DFT results

When CTl2Zr2 (space group P-3m1, No. 164) is calculated with r2SCAN meta-GGA, the V/N is 19.9 Å³ per atom.

When Al9Ba4Ca2 (space group R-3m, No. 166) is calculated with r2SCAN meta-GGA, the V/N is 27.4 Å³ per atom.

Experimentally, Ba2OTe (P4/nmm) has a volume of 31.49 Å³/atom (200 K, diffraction). When Ba2OTe (space group R-3m, No. 166) is calculated with r2SCAN meta-GGA, the V/N is 30.9 Å³ per atom.

We ran r2SCAN meta-GGA on GaIrMg (space group Pnma, No. 62) and found that its V/N is 16.4 Å³ per atom.